{"formula": "LiB", "sg": "P6₃/mmc, no. 194", "xc": "DFT-LDA", "remark": "doubtful", "⟨v_F⟩ [10⁵ m/s]": 5.375}
{"formula": "VFe₃", "sg": "I4/mmm, no. 139", "xc": "GGA-PBEsol", "remark": "doubtful", "total magnetic moment per atom [Bohr magnetons per atom]": 1.30}
{"formula": "HgZn₇S₆Se₂", "sg": "P3m1, no. 156", "xc": "PBEsol+D3(BJ)", "calculated minimum direct band gap [eV]": 1.184}
{"formula": "IrCu₃", "sg": "C2/m, no. 12", "case": "under biaxial strain of -1% in the (001) plane", "xc": "DFT-LDA", "calculated E_g [eV]": 0.00}
{"formula": "Ba₃Cr₂O₈", "sg": "R3̄m, no. 166", "case": "under biaxial strain of +2.25% in the (101̄0) plane", "xc": "DFT-LDA", "density of electronic states g(E) within roughly 0.4 eV on either side of the Fermi level [states/eV per atom]": 0.404, "spin polarization near E_F [%]": 92.29, "maximum site-projected spin moment [μ_B]": 0.840, "strain energy [meV/atom]": 6.846, "mean biaxial stress (tension positive) [GPa]": 3.117}
{"formula": "Hf₂TaCo₉", "sg": "R3̄m, no. 166", "xc": "r²SCAN", "volume [Å³ per atom]": 12.2}
{"formula": "MgTaNi₂", "sg": "P4/mmm, no. 123", "xc": "HSE", "density of electronic states g(E) within roughly 0.2 eV on either side of the Fermi level [states/eV per atom]": 0.287, "⟨v_F⟩ [10⁵ m/s]": 6.231}
{"formula": "Co4Al3Ni", "sg": "Immm", "case": "on the lattice of Co4Pt3Ni", "xc": "GGA-PBEsol", "total magnetic moment per atom [Bohr magnetons per atom]": 0.41}
{"formula": "Ca2MnO3", "sg": "Immm", "case": "+3.6% uniaxial strain along [010]", "xc": "r²SCAN", "m_e* [m0]": 1.02}
{"formula": "simple cubic Si", "case": "under biaxial strain of +1.5% in the (001) plane", "xc": "r²SCAN", "remark": "doubtful: the k-mesh, or the interpolation on it, may be too coarse", "strain energy [meV/atom]": 6.454, "mean biaxial stress (tension positive) [GPa]": 3.786}
{"formula": "murdochite-type Mg₆MnO₈", "case": "uniaxial strain ∥ [001]: -1%", "xc": "BEEF-vdW", "maximum site-projected spin moment [μ_B]": 2.813, "strain energy [meV/atom]": 0.745, "axial stress under uniaxial loading (tensile positive) [GPa]": -2.165}
{"formula": "HfTa₂Fe₃", "sg": "P4/mmm, no. 123", "xc": "GGA-PBEsol", "total magnetic moment per atom [Bohr magnetons per atom]": 0.31}
{"formula": "NbCoPb", "sg": "P6̄2m, no. 189", "xc": "OFR2", "remark": "doubtful: it includes the strain energy of another functional's geometry", "heat of formation [eV per atom]": 0.28}
{"formula": "Ru₂Al₃", "sg": "I4/mmm, no. 139", "case": "uniaxial strain ∥ [100]: -1.5%", "xc": "r²SCAN", "strain energy [meV/atom]": 2.969, "axial stress under uniaxial loading (tensile positive) [GPa]": -4.643}
{"formula": "Al₅GaN₅As", "sg": "P1, no. 1", "case": "under biaxial strain of +1.2% in the (001) plane", "xc": "GGA-PBEsol", "m_e* [m0]": 0.23}
{"formula": "CsCl-type CoSi", "sg": "Pm3̄m, no. 221", "xc": "r²SCAN", "remark": "doubtful: the cell is unstable against strain in DFT", "bulk modulus K [GPa]": 219, "experiment": "CoSi (P213): bulk modulus 207 GPa"}
{"formula": "MgZn5S6", "sg": "P3m1", "xc": "MACE-MPA-0 (machine-learned potential)", "volume [Å³ per atom]": 20.7}
{"formula": "Hf₃ZrSe₃Te₅", "sg": "P3m1, no. 156", "xc": "r2SCAN+D3(BJ)", "heat of formation [eV per atom]": -1.21}
{"formula": "Au₅NiSb", "sg": "P4/mmm, no. 123", "xc": "GGA-PBEsol", "remark": "without LO-TO splitting", "highest Γ-point phonon frequency [cm⁻¹]": 163}
{"formula": "CsSnF₃", "sg": "R3c, no. 161", "case": "at the lattice parameters of CsPbF₃", "xc": "LAK", "directional harmonic mean hole mass ⟨1/m_h*⟩⁻¹ [m0]": 1.112}
{"formula": "MgPb₂S₂Se", "sg": "I4mm, no. 107", "xc": "r²SCAN", "volume [Å³ per atom]": 25.4}
{"formula": "ZnSnBi2", "sg": "Pmmn", "case": "+2% uniaxial strain along [001]", "xc": "r²SCAN", "density of electronic states g(E) within roughly 0.2 eV on either side of the Fermi level [states/eV per atom]": 0.464, "strain energy [meV/atom]": 1.473, "axial stress under uniaxial loading (tensile positive) [GPa]": 0.672}
{"formula": "WFe₃Ni₄", "sg": "I4/mmm, no. 139", "xc": "r²SCAN", "density of electronic states g(E) within roughly 0.2 eV on either side of the Fermi level [states/eV per atom]": 0.601, "spin polarization near E_F [%]": -17.68, "maximum site-projected spin moment [μ_B]": 2.964}
{"formula": "SrAg3Al2", "sg": "P6/mmm", "xc": "AM05", "calculated E_g [eV]": 0.00}